Computed values

Compound & Symmetry & Case & Functional & Remark & Result & experimental value \\
\hline
CsRbK₂F₄ & P4/mmm & - & BEEF-vdW & - & crystal density 3.16 g/cc & - \\
10^17.5 cm⁻³ Zn-doped GaSe from growth at 900 °C and anion share 0.55 & - & - & VASP (PBEsol with hybrid band edges) & - & log10 of the solubility limit in cm⁻³ 18.77; μ − μ_sat -0.535 eV & - \\
PaOSe & P4/nmm & - & DFT-r2SCAN & - & net magnetic moment μ 0.3 μ_B/atom & - \\
BaHF & P6̄2m & - & vdW-DF-cx & - & ΔHf -2.3 eV atom⁻¹ & - \\
PrFeSi3 & I4mm & - & DFT-r2SCAN & - & ΔHf -0.5 eV atom⁻¹ & - \\
Ti4GeN3 & P63/mmc & - & DFT-r2SCAN & - & net magnetic moment μ 0.0 μ_B/atom & - \\
RbTa₂Se₄ & P6̄m2 & - & DFT-PBE & - & crystal density 6.73 g/cc; energy above the convex hull of competing phases -133 meV atom⁻¹; cohesive energy of the solid 4.92 eV atom⁻¹; Fermi-level density of states 0.37 per eV per atom & - \\
12R-BaFeO3 & R-3m & - & r²SCAN+U & - & ΔHf -2.2 eV atom⁻¹ & - \\
Cu Σ5(210) with B and Nb & - & - & VASP (PBEsol) & - & grain boundary formation energy -0.979 J/m^2; work of separation 3.70 J/m^2; grain boundary expansion 0.926 Å & - \\
high-κ/metal gate stack of NbN, 1.4 nm HfO₂ and 0.7 nm interfacial SiO₂ whose cap plane holds 1 Sc, oxygen plane 3 N, contact plane 4 W and second plane 4 C & - & - & PBEsol rigid separation & - & work of separation 7.64 J/m^2 & - \\
AlSbO4 & P21212 & (011) surface & r²SCAN+rVV10 & - & surface energy σ 1.8 J/m^2 & - \\
BiWO₄Cl & P4/nmm & - & HSE06+D3 & - & ΔHf -1.7 eV atom⁻¹ & - \\
Ac3Mg3Ni2Ag & P-62m & (21-31) surface, no spin & DFT-r2SCAN & - & surface energy σ 0.9 J/m^2 & - \\
PbO₂ & P3̄m1 & (0001) face & r²SCAN+rVV10 & - & VBM depth below vacuum 8.2 eV & - \\
Ni₉S₈ & Fm3̄m & - & r²SCAN+rVV10 & - & crystal density 5.28 g/cc; cohesive energy of the solid 4.50 eV atom⁻¹; Fermi-level density of states 0.73 per eV per atom & Ni9S8 (godlevskite, C222): density = 5.273 g/cm³ (calculated from X-ray cell) \\
CuMo₃S₄ & P1̄ & ion: Cu, by: vacancy, directions: 3 & r²SCAN (on a learned potential's structures, which DFT didn't relax again where its forces were small, with any size correction from that potential's own relaxations) & - & copper vacancy migration energy for three-dimensional diffusion 0.45 eV & - \\
Ba₂Mg₄Bi₃Sb & P3m1 & - & DFT-HSE06 & - & net magnetic moment μ 0.0 μ_B/atom & - \\
ThCr2Si2-type PrCo₂Si₂ & - & - & DFT-r2SCAN & 4f moments left out & highest magnetic moment on any atom 0.75 Bohr magnetons; net magnetization 0.00 T; absolute value of the spin polarization at EF 0.0 %; E(lowest non-FM order) − E(FM) -22 meV per magnetic atom & - \\
SiMe3(NMe2), 140 °C & - & - & B3LYP-D3(BJ) & - & saddle-point energy on oxide 0.30 eV; surface reaction energy on oxide -0.83 eV & - \\
CdAlBr3Cl & P-1 & - & HSE06+D3 & - & atomic volume 30 Å3/atom & - \\
0.92-µm-thick GaP layer doped at 1 × 10¹⁵ cm⁻³ & - & - & VASP (mBJ) & an upper limit & base-10 logarithm of the tunnel current density at breakdown -20 A/cm² & - \\
Al2O3: the α-Al2O3(0001) surface with 2 F, 2 O and 2 H added, structure de1062 & - & - & our DFT code (PBEsol) & - & total energy change from the initial state -5.21 eV & - \\
Rb3BS3 & P21/c & - & r²SCAN+rVV10 & - & atomic volume 29 Å3/atom & volume = 29.69 Å³/atom (diffraction) \\
HfO2: monoclinic HfO2 with 1 O and 4 H added, in charge state +2, structure bfb0ff & - & - & our DFT code (PBEsol) & - & total energy change from the initial state -0.28 eV & - \\